Computed values

Calculations on trigonal dititanium carbide (10-14) [R-3m, #166] with r²SCAN yield an E_vac − E_F of 3.85 eV.
With HSE06, we obtain for Mg3IrO6 [R-3] a highest zone-centre vibrational wavenumber from HSE06, excluding the LO shift of 811 cm⁻¹, an integrated molar absorption coefficient of the strongest IR line at the HSE06 level of 2835 km/mol per formula unit, a summed intensity of all IR-active modes per unit volume with the HSE06 hybrid functional of 93.44 km/mol per Å³, a HSE06-calculated ratio of the strongest infrared line's strength to the summed strength of all lines of 28 % and a position of the strongest IR peak (HSE06) of 620 cm⁻¹.
With r²SCAN+rVV10, we obtain for ClI3Nb [C2/m, #12] a phononic thermal conductivity κ_ph parallel to the crystallographic a axis at 300 K from the BTE at the r2SCAN level of 0.50 W/m·K, a lattice contribution to the thermal conductivity along b at 300 K (Boltzmann transport, r2SCAN meta-GGA) of 3.25 W/m·K, a κ_L,c(300 K) from DFT (r2SCAN) + phonon BTE of 0.63 W/m·K, a phonon MFP at 50% of cumulative κ_L at 300 K from the Boltzmann transport equation with r2SCAN of 13.0 nm, an isotope-pure κ_ph at T = 300 K, averaged over directions (BTE, r2SCAN) of 1.44 W/m·K and a r2SCAN BTE 4ph share of heat-carrying phonon scattering at T = 300 K of 13.3 %.
With QSGW with the vertex, we obtain for rutile SnO2 [P42/mnm] a quasiparticle band gap from QSGW including vertex corrections of 4.10 eV and a minimum vertical gap E_g,dir at the vertex-corrected QSGW level of 4.10 eV. Experiment gives it a band gap of 3.7 eV (rutile, 0 K) and a band gap of 3.62 eV (rutile, 298 K).
With r²SCAN, we obtain for Al4Li8Sr (310) [I4/mmm, #139] a surface formation energy of 0.80 J/m².
Calculations on CsSb2F7 [C2/c] with r²SCAN yield an average volume per atom of 18.3 A^3/atom. Experimentally, CsSb2F7 (C2/c) has a volume of 18.58 Å³/atom (diffraction).
Calculations on AgAs2Nd [P4/nmm, #129] with r²SCAN (remark: 4f moments left out) yield a magnetic moment of 0.00 μB/atom.
With r²SCAN, we obtain for double perovskite calcium orthotellurate a calculated density of 4.40 g/cm3, an energy relative to competing phases of -72 meV per atom and a cohesive energy of 5.17 eV per atom.
With r²SCAN, we obtain for MgRh3O6 [P2/m] a calculated density of 6.54 g/cm3, an energy relative to competing phases of 73 meV per atom, a cohesive energy of 4.77 eV per atom and a density of states at the Fermi level of 0.38 per eV per atom.
Calculations on MnU [Fd-3m, #227] with r²SCAN, at 300 K with vibrations yield a phonon-corrected volume V at 300 K from the r2SCAN meta-GGA of 16.97 A^3/atom.
Calculations on BeSc6Te2 [P-62m, #189] with the Boltzmann equation for a metal (on r²SCAN's electron-phonon coupling, with PBEsol's spin-orbit correction) yield an electron MFP at 300 K (r²SCAN, incl. SOC correction if any) of 2.7 nm, a r2SCAN electron-phonon resistivity at 300 K, SOC-corrected where applicable of 144.45 μΩ-cm, an electrical resistivity of a square nanowire 8 nm wide at 300 K (r2SCAN, with any SOC correction) of 74.3 μΩ-cm, a Drude momentum relaxation time of electrons at 300 K in r2SCAN, with any spin-orbit coupling correction included of 6.3 fs, a resistivity anisotropy ρ_max/ρ_min of 4.83 and a phonon contribution to the resistivity at T = 300 K along the best-conducting axis of 68.08 μΩ-cm.
With the Bethe-Salpeter equation (on r²SCAN's bands, from G0W0's gap), we obtain for Ge2InLiO6 [C2/c, #15] a theoretical optical gap (first bright exciton, based on the G₀W₀ band gap) of 5.08 eV.
Calculations on Ag3GeO4 [P-43n, #218] with r²SCAN, harmonic yield an ω_max(Γ) (r2SCAN, no LO-TO splitting) of 691 cm⁻¹, a r2SCAN imaginary soft-mode frequency (most negative value, 0 if none) of -18 cm⁻¹, a lowest zone-center optical phonon frequency from r2SCAN (imaginary modes shown as negative) of -18 cm⁻¹, an ω_max (r2SCAN) of 697 cm⁻¹ and an ω_min at cell-doubling q-points (r2SCAN, negative if imaginary) of -14 cm⁻¹.
With r²SCAN, for the best-conducting or the mean polarisation, we obtain for C3Mo2Zr2 [C2/m, #12] (remark: above a zero of ε1 at 2.39 eV that is too damped to count) a lowest plasmon resonance energy (max-conductivity or avg. polarization) of 21.35 eV.
Calculations on Ba3Ca2O12SrW2 (01-1) [P1, #1] with r²SCAN+rVV10 yield a surface formation energy of 1.23 J/m².
With r²SCAN, we obtain for NiSc [Pm-3m, #221] an average volume per atom of 15.6 A^3/atom. Experiment gives it a volume of 15.94 Å³/atom (diffraction).